{"formula": "hafnium zirconium tin selenide HfZrSn2Se8", "case": "isolated sheet", "xc": "DFT-LDA", "WF [eV]": 6.05}
{"formula": "hafnium zirconium oxide HfZr2O6", "sg": "No. 5", "xc": "DFT (PBE)", "remark": "doubtful", "mean atomic volume [Å³ per atom]": 25.4}
{"formula": "ordered Ga0.5Al0.5N", "sg": "No. 12", "xc": "DFT (PBEsol)", "remark": "without LO-TO splitting", "top zone-centre optical mode [cm-1]": 720}
{"formula": "Mg4Ir10CoNiB4", "sg": "No. 83", "case": "-3.6% biaxial strain parallel to (001)", "xc": "DFT (PBEsol)", "strain perpendicular to the (001) plane [%]": 2.877}
{"formula": "MnSe", "sg": "P63/mmc", "case": "+1% uniaxial strain along [0001]", "expt.": "unstrained MnSe (NaCl type, Fm-3m): band gap 2.5 eV", "xc": "DFT (r2SCAN)", "calculated energy band gap [eV]": 1.10}
{"formula": "NiSn4 intermetallic", "sg": "No. 68", "xc": "DFT (PBEsol)", "mean atomic volume [Å³ per atom]": 22.2}
{"formula": "SrSnNbTiO6", "sg": "No. 216", "case": "+0.75% biaxial strain parallel to (001)", "xc": "DFT (PBE)", "crystallographic density D_x [g cm⁻³]": 5.667, "mean NN distance [angstrom]": 2.166, "distance from tin to the closest atom in its first coordination shell [angstrom]": 2.836, "distance from Sn to its farthest first-shell neighbor [angstrom]": 2.854, "strain perpendicular to the (001) plane [%]": -0.484}
{"formula": "barium silver antimonide Ba2AgSb", "sg": "No. 225", "case": "+3% biaxial strain parallel to (001)", "xc": "PBE+D3", "remark": "doubtful", "mean atomic volume [Å³ per atom]": 35.1}
{"formula": "Ruddlesden–Popper Sr3Ru2O7", "sg": "No. 139", "case": "uniaxially strained by -4.5% along [110], zero transverse strain", "xc": "DFT (PBEsol)", "average DOS within approximately ±0.4 eV of the Fermi level [states/eV per atom]": 0.557, "spin polarization near E_F [%]": 0.07, "uniaxial tensile stress (negative in compression) [GPa]": -9.866}
{"formula": "TlCu3HfSe4", "sg": "P-43m", "xc": "MACE-MPA-0 (machine-learned potential)", "mean atomic volume [Å³ per atom]": 27.3}
{"formula": "hexagonal BaVSe3", "case": "+1% biaxial strain parallel to (0001)", "xc": "DFT (PBE)", "remark": "doubtful: the k-mesh, or the interpolation on it, may be too coarse", "largest single-site spin moment (m_max) [μ_B]": 1.001}
{"formula": "ZrCd2 intermetallic", "sg": "No. 227", "xc": "PW91", "mean atomic volume [Å³ per atom]": 21.4}
{"formula": "Ba2SnTiO6", "sg": "P4/mmm", "case": "+1% uniaxial strain along [100]", "xc": "DFT (PBE)", "conduction-band effective mass [m₀]": 0.29}
{"formula": "FeCoB2", "sg": "I-4m2", "xc": "DFT (PBEsol)", "mean atomic volume [Å³ per atom]": 7.7}
{"formula": "Sn4C3Ge", "sg": "P3m1", "case": "-1.5% biaxial strain in the (11-20) plane", "xc": "DFT (PBEsol)", "strain perpendicular to the (11-20) plane [%]": 1.691}
{"formula": "cubic CdSe", "sg": "No. 216", "expt.": "band gap 1.7 eV (sphalerite, 300 K, direct)", "xc": "hybrid DFT (HSE06)", "calculated minimum direct band gap [eV]": 1.101}
{"formula": "rock-salt ZnTe", "expt.": "ZnTe (cubic ZnS type, F-43m): bulk modulus 51 GPa (mean cation polyhedral modulus, equals crystal's by symmetry)", "xc": "DFT (PBEsol)", "bulk elastic modulus [GPa]": 65}
{"formula": "ordered Mg0.5Cd0.5Se", "sg": "No. 31", "xc": "DFT (PBE)", "remark": "doubtful: it includes the strain energy of another functional's geometry", "energy per atom referenced to the I-42d atomic arrangement [meV per atom]": -2.121}
{"formula": "NaGdGa6", "sg": "P4/mmm", "xc": "r2SCAN+D3(BJ)", "total magnetic moment per atom [μ_B/atom]": 0.89}
{"formula": "In10GaSn", "sg": "C2", "xc": "DFT (PBE)", "mean atomic volume [Å³ per atom]": 27.0}
{"formula": "zinc-blende CdTe", "case": "uniaxial strain ∥ [110]: +1.2%", "expt.": "unstrained CdTe (F-43m): electron mass 0.11 m_e (density-of-states)", "xc": "DFT (PBE)", "conduction-band effective mass [m₀]": 0.05}
{"formula": "InI3O9", "sg": "P63", "expt.": "volume 15.97 Å³/atom (293 K, diffraction)", "xc": "SevenNet-0 (machine-learned potential)", "mean atomic volume [Å³ per atom]": 17.1}
{"formula": "ordered InSe0.5S0.5", "sg": "No. 160", "xc": "hybrid DFT (HSE06)", "calculated minimum direct band gap [eV]": 1.227}
{"formula": "Ga3P2Sb", "sg": "No. 156", "xc": "MACE-MPA-0 (machine-learned potential)", "Hill-averaged shear modulus G_H [GPa]": 32.10, "VRH Young's modulus [GPa]": 82.65, "elastic constant C11 [GPa]": 105.1, "elastic constant C12 [GPa]": 39.81, "elastic constant C13 [GPa]": 41.06, "elastic constant C33 [GPa]": 131.9}
{"formula": "Hf2N2Se", "sg": "No. 164", "xc": "DFT (PBEsol)", "elastic constant C13 [GPa]": 96.01, "elastic constant C33 [GPa]": 279.9, "elastic constant C44 [GPa]": 101.0, "Poisson's ratio (Voigt–Reuss–Hill average)": 0.281, "longitudinal wave speed c_L in a polycrystal [km/s]": 5.235, "polycrystalline shear wave velocity [km/s]": 2.890}
{"formula": "Sb2Te3", "sg": "No. 62", "case": "+2% biaxial strain parallel to (100)", "expt.": "unstrained Sb2Te3 (rhombohedral, R-3m): band gap 0.3 eV", "xc": "PBE+D3(BJ)", "remark": "doubtful", "calculated energy band gap [eV]": 0.42}
{"formula": "scandium indium gallium oxide Sc2InGaO6", "sg": "No. 146", "case": "uniaxial strain ∥ [11-20]: -1.5%", "xc": "DFT (PBE)", "mean atomic volume [Å³ per atom]": 11.7}
{"formula": "ordered Si0.5Ge0.5", "sg": "No. 8", "xc": "DFT (r2SCAN)", "E_form [eV atom⁻¹]": 0.01}
{"formula": "hafnium tantalum nitride Hf5TaN6", "sg": "No. 38", "case": "+0.8% biaxial strain parallel to (001)", "xc": "DFT (PBE)", "mean atomic volume [Å³ per atom]": 11.6}
{"formula": "aluminum tantalum oxide AlTaO4", "sg": "No. 109", "xc": "LAK", "remark": "doubtful: it includes the strain energy of another functional's geometry", "E_form [eV atom⁻¹]": -3.25}
{"formula": "Co7Cu intermetallic", "sg": "No. 12", "case": "uniaxial strain ∥ [001]: +0.5%", "xc": "MEAM (force field)", "mean atomic volume [Å³ per atom]": 11.2}
{"formula": "Mg2HgS3", "sg": "P3m1", "xc": "MACE-MPA-0 (machine-learned potential)", "remark": "without LO-TO splitting", "top zone-centre optical mode [cm-1]": 373}